{"formula": "hexagonal diamond silicon", "sg": "No. 194", "case": "+0.8% uniaxial strain along [0001]", "xc": "rSCAN", "effective mass of electrons [m_0]": 0.27, "experimental value": "unstrained Si (Fd-3m): electron mass 0.26 mₑ (a conductivity mass)"}
{"formula": "Zn3Hg2CdO6", "sg": "No. 8", "case": "-3% biaxial strain in the (100) plane", "xc": "DFT (PBEsol)", "atomic volume [Å³ per atom]": 14}
{"formula": "TiCO4", "sg": "No. 186", "xc": "DFT (PBEsol)", "formation energy [eV per atom]": -2.1}
{"formula": "Nb5C2N3", "sg": "No. 166", "case": "at 2 GPa", "xc": "DFT (PBEsol)", "relative volume change [%]": -0.613}
{"formula": "Al2NiTi", "sg": "No. 26", "case": "+3% biaxial strain in the (100) plane, other dimensions held", "xc": "DFT (PBE)", "N(E) within ~0.2 eV of E_F [states/eV per atom]": 0.848, "ΔE vs. the undeformed cell [meV atom⁻¹]": 20.32, "half-trace of the in-plane stress tensor (compression negative) [GPa]": 6.963}
{"formula": "Sc4Te2Se", "sg": "R-3m", "case": "-2% biaxial strain in the (0001) plane", "xc": "PET-OMAD-S (machine-learned potential)", "atomic volume [Å³ per atom]": 23}
{"formula": "Ca4P2O", "sg": "No. 139", "case": "on the lattice of Ca4As2O", "xc": "PET-OMat-S (machine-learned potential)", "K_0 [GPa]": 51}
{"formula": "PtAg3", "sg": "No. 221", "xc": "DFT (PBE)", "theoretical density [g/cm3]": 12.60, "avg. NN distance r_NN [Å]": 2.891, "lattice constant a [Å]": 4.089, "⟨d⟩ from the Pt site to its 12 NNs [Å]": 2.891}
{"formula": "chromium(III) telluride (Cr2Te3)", "sg": "No. 148", "xc": "DFT (PBE)", "magnetization M [μB per atom]": 1.2, "experimental value": "Cr2Te3 (P-31c): net moment 0.8 μB/atom (from magnetisation measurements)"}
{"formula": "ordered Ge0.5Si0.5O2", "sg": "No. 65", "case": "+0.8% biaxial strain in the (001) plane", "xc": "DFT (PBEsol)", "remark": "without LO-TO splitting", "highest-frequency Γ mode without LO–TO splitting [1/cm]": 856}
{"formula": "NbW", "sg": "No. 221", "case": "at 8 GPa", "xc": "DFT-LDA", "atomic volume [Å³ per atom]": 16}
{"formula": "InGa2P2Sb", "sg": "P3m1", "xc": "PET-OMAD-S (machine-learned potential)", "atomic volume [Å³ per atom]": 24}
{"formula": "W3VCN3", "sg": "No. 156", "xc": "DFT (PBEsol)", "atomic volume [Å³ per atom]": 10}
{"formula": "fcc niobium", "xc": "DFT (PBEsol)", "remark": "doubtful", "N(E) within ~0.2 eV of E_F [states/eV per atom]": 1.504}
{"formula": "ordered SrZr0.5Ti0.5O3", "sg": "No. 99", "xc": "PBE0", "calculated direct gap E_g,dir [eV]": 4.632}
{"formula": "AsTe", "sg": "Fm-3m", "xc": "MACE-MPA-0 (machine-learned potential)", "longitudinal sound speed in the polycrystalline material [km s⁻¹]": 3.720, "isotropic aggregate V_S [km s⁻¹]": 2.019, "Debye temperature (elastic) [K]": 226.8}
{"formula": "BiSnCuAu", "sg": "No. 25", "xc": "WC", "N(E) within ~0.2 eV of E_F [states/eV per atom]": 0.413}
{"formula": "WNiSrBaO6", "sg": "No. 216", "xc": "r2SCAN meta-GGA", "largest on-site spin moment [μ_B]": 1.696}
{"formula": "Nb5ZrN6", "sg": "No. 187", "xc": "vdW-DF2", "formation energy [eV per atom]": -1.3}
{"formula": "NbAgCl6", "case": "two-dimensional (2D) nanosheet", "xc": "DFT (PBE)", "IP [eV]": 6.6}
{"formula": "bromellite (beryllium oxide)", "xc": "GW (G₀W₀@PBE)", "calculated direct gap E_g,dir [eV]": 10.15, "experimental value": "band gap 10.6 eV"}
{"formula": "B2 TaRu", "sg": "Pm-3m", "xc": "DFT (PBE)", "formation energy [eV per atom]": -0.3}
{"formula": "aluminum (Al)", "xc": "r2SCAN meta-GGA", "N(E) within ~0.2 eV of E_F [states/eV per atom]": 0.356, "Fermi velocity averaged over the Fermi surface [10⁵ m/s]": 15.29, "G_VRH [GPa]": 44.46, "aggregate Young's modulus Y (VRH) [GPa]": 115.1, "C11 [GPa]": 144.8, "C12 [GPa]": 67.15, "experimental value": "shear modulus 25 GPa (approximate), Young's modulus 71 GPa (face-centered cubic), C11 106.9 GPa (fcc, single crystal), C12 61.3 GPa (fcc)"}
{"formula": "lithium aluminum disulfide (LiAlS2)", "sg": "No. 156", "xc": "HSE03", "calculated band gap [eV]": 2.4}
{"formula": "SnSi3CGe3", "sg": "Pmm2", "xc": "PET-OMAD-S (machine-learned potential)", "K_0 [GPa]": 84}
{"formula": "beta-hafnium molybdate", "sg": "No. 15", "case": "+2% biaxial strain in the (001) plane", "xc": "DFT (PBEsol)", "atomic volume [Å³ per atom]": 13}
{"formula": "molybdenum phosphide (MoP)", "sg": "No. 194", "xc": "DFT (PBEsol)", "lattice constant a [Å]": 3.204, "c [Å]": 12.74, "theoretical density [g/cm3]": 7.447, "avg. NN distance r_NN [Å]": 2.437, "shortest Mo–neighbor distance in the first coordination shell [Å]": 2.433, "distance from Mo to its farthest first-shell neighbor [Å]": 2.448, "experimental value": "MoP (P-6m2): density 7.34 g/cm³"}
{"formula": "cubic perovskite LAO", "xc": "DFT (PBE)", "remark": "without LO-TO splitting", "highest-frequency Γ mode without LO–TO splitting [1/cm]": 644}
{"formula": "Mn2PbGeO6", "sg": "No. 99", "xc": "DFT-LDA", "largest on-site spin moment [μ_B]": 2.785}
{"formula": "ordered ZnS0.5Se0.5", "sg": "No. 156", "case": "at 3 GPa", "xc": "r2SCAN+D3(BJ)", "softest optical mode frequency at q = 0 (negative if unstable) [1/cm]": 44.44}
{"formula": "Ni3PtGeSi3", "sg": "No. 6", "xc": "SevenNet-l3i5 (machine-learned potential)", "G_VRH [GPa]": 47.81, "aggregate Young's modulus Y (VRH) [GPa]": 130.1}
{"formula": "GaVC2", "sg": "Cm", "case": "+4.5% biaxial strain in the (001) plane, other dimensions held", "xc": "DFT (PBEsol)", "calculated band gap [eV]": 0.4}